{"formula": "LiAl7V5S16", "sg": "P1", "xc": "r2SCAN+rVV10", "ΔE_f [eV per atom]": -1.27}
{"formula": "Fe2WAl", "sg": "Fm-3m", "xc": "PBEsol", "volume per atom [Å³ per atom]": 12.2}
{"formula": "AcSCl", "sg": "F-43m", "xc": "r2SCAN+rVV10", "ρ_calc [g cm⁻³]": 5.64, "energy relative to competing phases [meV/atom]": 23, "atomisation energy per atom [eV per atom]": 5.46}
{"formula": "CsSc10Te12", "sg": "P2_1/m", "xc": "r²SCAN", "shear modulus [GPa]": 17, "modulus of elasticity in tension [GPa]": 44}
{"formula": "Cd14SiTe16(110) surface", "sg": "I-42m", "xc": "r2SCAN+rVV10", "remark": "perhaps lowered by a distortion", "E_surf [J/m2]": 0.52}
{"formula": "V3Re4N5", "sg": "P-6m2", "xc": "r²SCAN", "ρ_calc [g cm⁻³]": 13.43, "energy relative to competing phases [meV/atom]": 2, "atomisation energy per atom [eV per atom]": 6.41, "D(E_F) [per eV per atom]": 0.22}
{"formula": "CsNi20Sn4Te8", "sg": "Cmmm", "xc": "r2SCAN+rVV10", "shear modulus [GPa]": 17, "modulus of elasticity in tension [GPa]": 42}
{"formula": "Ni2SiO4 (nickel orthosilicate)", "sg": "Pnma", "xc": "HSE06", "maximum local moment m_max [μ_B]": 1.73, "magnetization [T]": 0.00, "magnetic energy difference ΔE = E_other − E_FM (lowest-energy other order) [meV per magnetic atom]": -3, "experimental value": "ordered moment 2.08 μB (for Ni, 2 K, neutron powder diffraction)"}
{"formula": "Na2CaOs4P4", "sg": "I4/mmm", "xc": "r²SCAN", "ρ_calc [g cm⁻³]": 8.47, "energy relative to competing phases [meV/atom]": 16, "atomisation energy per atom [eV per atom]": 5.13, "D(E_F) [per eV per atom]": 0.41}
{"formula": "Li47TcO23N", "sg": "Pm", "xc": "r²SCAN", "maximum local moment m_max [μ_B]": 2.39, "magnetization [T]": 0.00, "magnetic energy difference ΔE = E_other − E_FM (lowest-energy other order) [meV per magnetic atom]": -1}
{"formula": "Y9Co8Ga2Al5", "sg": "Pm", "xc": "r²SCAN", "magnetic moment per atom [μB/atom]": 0.00}
{"formula": "Ba2RhH6", "sg": "I4/mmm", "case": "(101) surface", "xc": "r²SCAN", "E_surf [J/m2]": 0.48}
{"formula": "Hf11WN16", "sg": "P-4", "xc": "HSE06", "calculated E_g [eV]": 0.52}
{"formula": "SnGe9", "sg": "P2/c", "xc": "r2SCAN+rVV10", "shear modulus [GPa]": 50, "modulus of elasticity in tension [GPa]": 122}
{"formula": "CsGdI4", "sg": "Pbcm", "xc": "a calculation of Ce³⁺'s light (PBEsol ΔSCF and a learned potential's force constants)", "linewidth of each of the two Ce(III) emission sub-bands at 300 K [meV]": 176}
{"formula": "Si (silicon)", "sg": "P-3m1", "xc": "HSE06", "calculated smallest valence-to-conduction band separation at the same k-point [eV]": 0.92, "experimental value": "Si (diamond, Fd-3m): smallest direct gap 3.4 eV (approximate)"}
{"formula": "MnNi3Al4", "sg": "P4/mmm", "xc": "r²SCAN", "volume per atom [Å³ per atom]": 12.2}
{"formula": "SbAsSe3", "sg": "Pnma", "xc": "HSE06+D3", "magnetic moment per atom [μB/atom]": 0.00}
{"formula": "HfSnSe3", "sg": "Pnma", "xc": "r2SCAN+rVV10", "ρ_calc [g cm⁻³]": 6.60, "energy relative to competing phases [meV/atom]": 0, "atomisation energy per atom [eV per atom]": 4.77}
{"formula": "tetragonal Ni12P5(321) surface", "case": "non-spin-polarized", "xc": "r²SCAN", "work function [eV]": 4.75}
{"formula": "NbGaSb", "sg": "P4/nmm", "xc": "r2SCAN+rVV10", "volume per atom [Å³ per atom]": 19.1}
{"formula": "AgPb2Nb3O10", "sg": "Imm2", "xc": "HSEsol", "magnetic moment per atom [μB/atom]": 0.00}
{"formula": "CsSmS2", "sg": "R-3m", "xc": "r²SCAN", "volume per atom [Å³ per atom]": 30.5}
{"formula": "skutterudite PrOs4As12", "xc": "r²SCAN", "volume per atom [Å³ per atom]": 18.5}